DFT results

Crystal	Symmetry	experimental value	Theory	Remark	Result
R-3m NaScO2(10-14) on P63/mmc MoTe2(0001), fit 2	-	-	r2SCAN+rVV10	-	work per unit area to separate the interface into two free surfaces 0.391 J/m^2; shortest nearest-neighbour distance across the interface 3.21 angstrom; interface dipole Δ -0.276 eV
P21/m HfS3(001) on Fm-3m MgS(100), fit 2	-	-	r2SCAN+rVV10	-	work per unit area to separate the interface into two free surfaces 0.381 J/m^2; shortest nearest-neighbour distance across the interface 3.08 angstrom; interface dipole Δ -0.568 eV
InOCl/PtSSe vdW heterojunction	-	-	r2SCAN+rVV10	-	adhesion energy 10.4 meV Å⁻²; interlayer distance 3.42 angstrom; interface dipole Δ -0.0252 eV
monoclinic SrGeO$_3$ (100) on an orthorhombic MoO$_3$ (100) substrate, lattice match 2	-	-	r2SCAN+rVV10	-	work per unit area to separate the interface into two free surfaces 0.254 J/m^2; shortest nearest-neighbour distance across the interface 2.59 angstrom; interface dipole Δ -0.778 eV
Ti$_3$Al/a-Al$_2$O$_3$ gate stack	-	-	r2SCAN	a learned potential made the glass	work function of the separated electrode 3.59 eV; work of separation W$_{sep}$ without relaxation 2.94 J/m^2
hexagonal Zn (0001) on a rhombohedral KLaTe$_2$ (10$\bar{1}$4) substrate, lattice match 2	-	-	r2SCAN+rVV10	this method failed a lab check: work of separation	work per unit area to separate the interface into two free surfaces 0.578 J/m^2
cubic ScPt$_3$ (100)/cubic RbF (100) interface	-	-	r2SCAN+rVV10 with HSE06 band edges	this method failed a lab check: a barrier's change between two metals on one substrate	electron injection barrier 0.487 eV; hole injection barrier 7.25 eV
MoTe2 on Bi2Te2Se	-	-	r2SCAN+rVV10 with HSE06 band edges	unreliable, as it has next to no gap; this method failed a lab check: barrier for holes	valence-band offset (Bi$_2$Te$_2$Se minus MoTe$_2$) -0.512 eV
cubic Mg$_2$Sn (110)/orthorhombic Ag$_2$SiO$_3$ (010) stack, lattice match 2	-	-	r2SCAN+rVV10 with HSE06 band edges	-	valence-band offset (Mg$_2$Sn minus Ag$_2$SiO$_3$) 1.89 eV; conduction-band offset (Mg$_2$Sn minus Ag$_2$SiO$_3$) -0.0872 eV
a-SiO$_2$/a-HfO$_2$ (oxide layer: 75% Pm + 25% Nb)	-	-	r2SCAN	a learned potential made the glass	ΔV$_T$ -0.338 V; increase in total thickness (Δd) 2.78 angstrom; formation energy per cation from the crystalline oxide -0.349 eV
ZnO/Cd0.0625Zn0.9375O on ZnO(0001)	-	-	HSE06 + spin-orbit coupling	-	conduction-band offset (Cd$_{0.0625}$Zn$_{0.9375}$O minus ZnO) -0.147 eV; calculated band gap E$_g$ of ZnO 2.47 eV; calculated band gap E$_g$ of Cd$_{0.0625}$Zn$_{0.9375}$O 2.29 eV
CuAu-I-type MnPt (001) on a tetragonal Fe$_2$B (101) substrate	-	-	r2SCAN+rVV10	-	shortest nearest-neighbour distance across the interface 2.23 angstrom
CaF$_2$ (calcium fluoride)	Pnma	CaF2 (Fm-3m): smallest direct gap = 12.1 eV (far-UV reflectance)	HSE06	-	calculated E$_g$ (direct) 10.14 eV
monoclinic CaGa$_4$O$_7$ (20$\bar{1}$)/orthorhombic BaCl$_2$ (001) stack	-	-	r2SCAN+rVV10 with HSE06 band edges	-	valence-band offset (CaGa$_4$O$_7$ minus BaCl$_2$) 0.710 eV; conduction-band offset (CaGa$_4$O$_7$ minus BaCl$_2$) -1.06 eV
Cd$_4$Te$_2$SeS	I$\bar{4}$2m	-	an estimate of the branch point (r2SCAN)	-	branch-point energy E$_{BP}$ above the valence-band edge 1.03 eV
Ta (110)/ZrO2-terminated cubic perovskite-type BaZrO$_3$ (001) stack	-	-	r2SCAN+rVV10	-	interfacial distance 2.10 angstrom
D019 Ti$_3$In	P6$_3$/mmc	-	r2SCAN	-	bulk modulus B$_0$ 116 GPa
Cmcm InPO4(010) on P-3m1 BaMg2P2(10-11)	-	-	r2SCAN+rVV10	-	work per unit area to separate the interface into two free surfaces 0.973 J/m^2; shortest nearest-neighbour distance across the interface 1.94 angstrom; interface dipole Δ 2.72 eV
In$_{0.875}$Al$_{0.0625}$Ga$_{0.0625}$As/InAs$_{0.3125}$P$_{0.6875}$ heterojunction on InP(001)	-	-	HSE06 + spin-orbit coupling	-	conduction-band offset (InAs$_{0.3125}$P$_{0.6875}$ minus In$_{0.875}$Al$_{0.0625}$Ga$_{0.0625}$As) 0.229 eV; valence-band offset (In$_{0.875}$Al$_{0.0625}$Ga$_{0.0625}$As minus InAs$_{0.3125}$P$_{0.6875}$) 0.307 eV; calculated band gap E$_g$ of In$_{0.875}$Al$_{0.0625}$Ga$_{0.0625}$As 0.483 eV; calculated band gap E$_g$ of InAs$_{0.3125}$P$_{0.6875}$ 1.02 eV
cubic CaO (100) on a wurtz-stannite Cu$_2$MgSiSe$_4$ (110) substrate	-	-	r2SCAN+rVV10	-	work per unit area to separate the interface into two free surfaces 0.569 J/m^2; shortest nearest-neighbour distance across the interface 1.95 angstrom; interface dipole Δ -1.69 eV
cubic NaF (100) on an orthorhombic GeSe (100) substrate	-	-	r2SCAN+rVV10	-	work per unit area to separate the interface into two free surfaces 0.256 J/m^2; shortest nearest-neighbour distance across the interface 3.03 angstrom; interface dipole Δ -0.0889 eV
Pb (001)/GeO$_2$ (101) (rutile type) stack	-	-	r2SCAN+rVV10	-	interfacial distance 1.96 angstrom
pyrochlore yttrium dititanate	-	volume = 11.70 Å³/atom (293 K, diffraction)	r2SCAN	-	atomic volume 11.7 Å^3/atom
cubic AlP (100) on a monoclinic PaOBr$_3$ (10$\bar{1}$) substrate	-	-	r2SCAN+rVV10	-	work per unit area to separate the interface into two free surfaces 0.526 J/m^2; shortest nearest-neighbour distance across the interface 2.51 angstrom; interface dipole Δ 0.0915 eV